Computed values

Q: What does DFT-PBEsol give for In2AlGaSe6 [P1] (remark: doubtful)?
A: The reciprocal of the direction-averaged inverse hole effective mass is 1.109 m₀.

Q: What does PBE0 give for KGaAsH [P3m1]?
A: The calculated min. direct gap is 2.545 eV.

Task: estimate the DFT-r2SCAN result for NdTeF [Cmme].
Answer: largest atomic spin magnetic moment 2.803 μ_B

Task: estimate the MACE-MPA-0 (machine-learned potential) result for Sc6TeO12 [R-3].
Answer: formation energy -3.21 eV/atom

Q: What does PET-MAD-S 1.6+D3(BJ) (machine-learned potential) give for GeSiCSn [Cc] (under an applied pressure of 2.5 GPa) (remark: without LO-TO splitting)?
A: The top zone-centre optical mode is 744 1/cm.

Q: What does MACE-MPA-0 (machine-learned potential) give for Sc2FeRuIn2 [Amm2] (+3.6% strain along [100], no Poisson relaxation)?
A: The strain energy E_s is 13.26 meV per atom and the uniaxial stress σ (positive in tension) is 6.150 GPa.

Task: estimate the DD-RSH-CAM result for SrCoO6Br [P312] (under uniaxial strain of -0.5% in the [0001] direction).
Answer: calculated min. direct gap 4.943 eV

Q: What does DFT-r2SCAN give for ordered Mg0.25Zn0.75Se [P3m1] (remark: doubtful)?
A: The κ_L along the c axis at 300 K is 10.56 W m⁻¹ K⁻¹.

Q: What does SG4 give for NaIrTe2 [P-3m1]?
A: The reciprocal of the direction-averaged inverse hole effective mass is 0.467 m₀, the Hill-averaged shear modulus G_H is 27.49 GPa, the E_Hill is 69.72 GPa, the single-crystal elastic constant C11 is 124.8 GPa and the single-crystal elastic constant C12 is 42.18 GPa.

Q: What does DFT-PBEsol give for La2AsTe [R-3m]?
A: The formation energy is -1.63 eV/atom.

Q: What does SCAN+rVV10 give for SO2 (sulphur dioxide) [P212121] (under an applied pressure of 2 GPa)?
A: The cell volume per atom is 14.3 Å^3/atom.
Measurements on SO2 (Aea2) at ambient pressure find a volume of 18.45 Å³/atom (143 K, diffraction).

Task: estimate the DFT-PBEsol result for Pb3Ge5 [Amm2] (biaxially strained by +1.5% in the (010) plane).
Answer: cell volume per atom 29.6 Å^3/atom